First-principles data

WMoAgAl₅ (P4/mmm, no. 123), biaxial ε_∥ = +1.2%, (100) plane / LAK / calculated VBM–CBM gap: 0.0 eV
Ti3CN2 (P-3m1), +1.6% biaxial strain in the (0001) plane / GFN1-xTB (tight binding) / volume per atom: 10 Å3/atom
cubic PbHfO₃ (Pm3̄m, no. 221), Pmmm prior to relaxation / HSE06 / calculated VBM–CBM gap: 3.5 eV; vs experimental value: PbHfO3 (perovskite, Pbam): band gap = 3.4 eV (optical measurement)
PdNiSi2 (P4mm) / PET-OMat-S (machine-learned potential) / volume per atom: 13 Å3/atom
IrCoGe (P6₃/mmc, no. 194) / MACE-MPA-0 (machine-learned potential) / G_H: 74.50 GPa / aggregate Young's modulus Y (VRH): 204.9 GPa / c11: 378.2 GPa / c12: 251.8 GPa / c13: 186.9 GPa / c33: 452.2 GPa
Co2Zn2Ta2O9 (P-3c1) / PBE+U / cell length a: 5.222 Å / unit-cell parameter c: 14.31 Å
CuInCl₄ (P2/m, no. 10) / r2SCAN / effective mass of electrons: 0.58 m_e
Ba2O3 (I41md) / PBE / c33: 104.7 GPa / c44: 17.20 GPa / Poisson's ratio from the Hill-averaged bulk and shear moduli: 0.319 / v_L (polycrystal): 3.972 km s⁻¹ / polycrystalline transverse sound velocity: 2.050 km s⁻¹ / Debye temperature (elastic): 252.8 K